Computed values

- Si2 Sn1 (space group I41/amd): optB88-vdW volume 21.2 Å³/atom
- ZnCd2Hg3S3Te3 (space group Cm), -1% biaxial strain in the (001) plane: PET-OMat-S (machine-learned potential) volume 30.0 Å³/atom
- Cr1 N5 Ti4 (space group I4/m): DFT (r2SCAN) volume 9.4 Å³/atom
- Ag6 Au1 In4 Ni1 (space group Cm), (010) biaxial strain, ε = -1%: DFT-PBEsol volume 17.5 Å³/atom
- Ga8 Gd1 Ru4 (space group I4/mmm), (001) biaxial strain, ε = +3%: PET-OMat-S (machine-learned potential) volume 16.7 Å³/atom
- ordered InP0.5As0.5 (space group R3m), +1% [11-20] uniaxial strain: LAK volume 28.4 Å³/atom
- Nb3Mo3C4 (space group P4mm): DFT (r2SCAN) volume 12.3 Å³/atom
- SnGe6Si (space group P3m1), +1.5% uniaxial strain along [0001]: PET-MAD-S 1.6 (machine-learned potential) volume 24.3 Å³/atom
- zirconium silicon sulfide (ZrSiS) (space group P4/nmm), at 6 GPa: DFT-PBEsol volume 15.9 Å³/atom [observed: ZrSiS (P4/nmm) at ambient pressure: volume = 16.95 Å³/atom (diffraction)]
- AgRu (space group P-6m2): DFT (r2SCAN) volume 15.3 Å³/atom
- ordered AlP0.25As0.75 (space group Amm2): GFN1-xTB (tight binding) volume 21.5 Å³/atom
- Ir1 Ni1 Ti2 (space group Fm-3m): PET-OMat-S (machine-learned potential) volume 14.4 Å³/atom
- C1 O4 Ti1 (space group Cmmm): DFT-PBEsol volume 8.1 Å³/atom
- RbBe2BO3F2 (space group R32), -3% uniaxial strain along [0001]: PET-OMAD-S (machine-learned potential) volume 12.3 Å³/atom [observed: unstrained RbBe2BO3F2 (R32): volume = 12.53 Å³/atom (293 K, diffraction)]
- AlInGa2Zn2O8 (space group Pm), -1% uniaxial strain along [100]: DFT-PBEsol volume 10.9 Å³/atom
- Sn5ZnO6 (space group P4mm): r²SCAN+D3(BJ) volume 17.1 Å³/atom
- NbNiAl2 (space group I-4m2): revPBE volume 15.1 Å³/atom
- Ge1 Hf1 Rh1 (space group P-62m): DFT-PBEsol volume 16.0 Å³/atom
- B2 Fe4 Mn1 P1 (space group I4/mcm), (100) biaxial strain, ε = -1.5%: DFT-PBEsol volume 9.1 Å³/atom
- ordered Si0.5Ge0.5 (space group Cm): PET-OMat-S (machine-learned potential) volume 22.0 Å³/atom
- Ca1 In1 (space group Pm-3m): SCAN volume 28.0 Å³/atom
- ordered Mg0.5Zn0.5O (space group Pmn21): SevenNet-0 (machine-learned potential) volume 12.3 Å³/atom
- C1 Li2 S3 (space group C2/m): DFT-PBE volume 19.6 Å³/atom
- InAlO3 (space group Cm): DFT (r2SCAN) volume 11.1 Å³/atom